Formula  Space group  Case  Method  Remark  Result  experiment
trigonal ordered In0.5Al0.5As  No. 156  -  DFT (LDA)  -  formation energy from the elements -0.3 eV/atom  -
trigonal TaBaSbO6  No. 149  neutral Sb_i defect, 27-atom supercell, referenced to the pure elements  DFT-PBEsol  -  defect formation energy 2.6 eV  -
cubic Al  No. 225  -  PBEsol+D3(BJ)  -  density of states within about 0.2 eV of the Fermi energy 0.390 states/eV per atom; avg. Fermi velocity vF 14.94 10⁵ m/s  -
Li2ZnSnO4  C2/m  Mg substituting for Li, 25% Mg  DFT-PBE  -  unit-cell parameter a 10.23 Å; length of lattice vector b 3.183 Å; c 5.400 Å; ⟨d⟩ from the doped site to its 6 NNs 2.155 Å; ΔV_atom/V_atom 4.386 %  -
α-Zr (0001)  No. 194  7.8 Å thin film  DFT-PBE  -  E_vac − EF 4.2 eV  Zr (P63/mmc): work function = 4.05 eV (photoelectric measurement)
RhGe  -  film with its surfaces parallel to the (100) planes, approx. thickness 9 Å, As instead of the outermost Ge  DFT-PBEsol  -  density of states within about 0.2 eV of the Fermi energy 0.620 states/eV per atom  -
tetragonal ordered Sn0.5Si0.5O2 (110)  No. 141  4.6 Å thin film  DFT-PBE  -  CBM depth below vacuum 6.1 eV  -
tetragonal InSc2YN4 (100)  No. 119  4.6 Å thin film  revTPSS  -  CBM depth below vacuum 2.4 eV  -
ordered InTe0.25Se0.5S0.25  -  two-dimensional crystal  MACE-MPA-0 (machine-learned potential)  -  formation energy from the elements -0.5 eV/atom  -
SnTe  R-3m  sheet, 1 layer  rev-vdW-DF2  -  nearest-neighbor distance averaged over all atoms 2.951 Å; distance between the outermost atomic planes 5.430 Å; unit-cell parameter a 4.298 Å  -
B2 NiAl  Pm-3m  (110) surface, 16.2 Å film  DFT-r2SCAN  -  surface energy 1.8 J/m²  -
monoclinic BiSbSe3  No. 12  two-dimensional crystal, 1-layer  revPBE+D3(BJ)  -  electron effective mass 0.18 m_e  -
AgCuS2  P21/c  -  PET-OMat-S (machine-learned potential)  doubtful: it relaxed to a cell whose proportions differ from the given one's by over 8%  lowest ω_opt(Γ) (< 0 if imaginary) 54.16 cm-1  -
hexagonal Sn2CuAu  No. 187  -  DFT-PBE  -  C33 135.7 GPa; C44 38.75 GPa  -
MoReS4  Pmma  -  PBE+D3(BJ)  -  formation energy from the elements -0.7 eV/atom  -
rhombohedral ordered In0.75Ga0.25N  No. 160  neutral V_N defect (site 1 of 4), 32-atom supercell, referenced to the pure elements  PET-OMat-S+D3(BJ) (machine-learned potential)  -  defect formation energy 1.1 eV  -
rhombohedral ordered Hg0.5Cd0.5S0.5Te0.5  No. 160  -  Stillinger-Weber (force field)  -  cell volume per atom 29 Å³/atom  -
orthorhombic Ni2CoSi6  No. 71  -  DFT-PBEsol  -  unit-cell parameter a 3.775 Å; length of lattice vector b 5.346 Å; c 11.34 Å  -
hexagonal VWS2Se2  No. 187  P_Se defect, 1/8 substitution  PBE+D3(BJ)  -  ΔE_sub 1.3 eV  -
tetragonal Bi2Pt (100)  No. 139  10.2 Å thin film  DFT-PBEsol  -  nearest-neighbor distance averaged over all atoms 2.808 Å; height difference between the highest and lowest nuclei in the film 8.107 Å; closest atom–atom distance 2.691 Å  -
MgTe  Fm-3m  -  PBE0@PBE  -  calculated band gap 1.7 eV  MgTe (phase not stated): band gap = 3.49 eV
orthorhombic ordered Sc0.5In0.25Al0.25N  No. 47  -  DFT-PBE  -  ρ 5.324 g/cm³; nearest-neighbor distance averaged over all atoms 2.172 Å; unit-cell parameter a 3.132 Å; length of lattice vector b 4.519 Å; c 6.342 Å; mean Sc–neighbor distance (6 nearest neighbors) 2.240 Å  -
monoclinic SnHfS4  No. 12  -  rev-vdW-DF2  -  unit-cell parameter a 13.25 Å; length of lattice vector b 3.642 Å; c 6.387 Å; ρ 5.170 g/cm³; nearest-neighbor distance averaged over all atoms 2.557 Å; β (conventional cell) 117.5 deg  -
rhombohedral BeSiP2 (11-20)  No. 160  5.4 Å thin film  r²SCAN+D3(BJ)  -  E_vac − EF 5.7 eV  -
monoclinic PdPt3Ge2Si2  No. 6  Al_Ge defect (next to 2 Ge, 2 Pd and 4 Pt), Al doping level: 25%  DFT (LDA)  -  density of states within about 0.4 eV of the Fermi energy 0.236 states/eV per atom  -
tetragonal Al4Sr  No. 139  neutral V_Sr defect, 45-atom supercell  TPSS  -  density of states within about 0.4 eV of the Fermi energy 0.297 states/eV per atom  -
orthorhombic Ni2Co2WFe3  No. 35  -  MACE-MPA-0 (machine-learned potential)  -  formation energy from the elements 0.0 eV/atom  -
CdZnO2  P3m1  neutral Cd vacancy (site 3 of 3), 36-atom cell, from the pure elements  PW91  doubtful: it includes the strain energy of another functional's geometry  defect formation energy 4.6 eV  -
tetragonal ordered SrTe0.5S0.5  No. 123  -  DFT-r2SCAN  -  maximum phonon frequency at Γ (simulation cell) 168.9 cm-1; mixing enthalpy with respect to Fm-3m SrTe and Fm-3m SrS 105.2 meV per atom  -
hexagonal ordered Ta0.5Nb0.5C (11-20)  No. 187  5.5 Å thin film  DFT-PBE  -  E_vac − EF 3.8 eV  -
tetragonal ordered Sc0.25Ga0.25Al0.5N  No. 111  -  DFT-PBEsol  -  calculated band gap 3.0 eV  -
orthorhombic In3P2As (010)  No. 44  12.6 Å thin film  PW91  -  CBM depth below vacuum 4.2 eV  -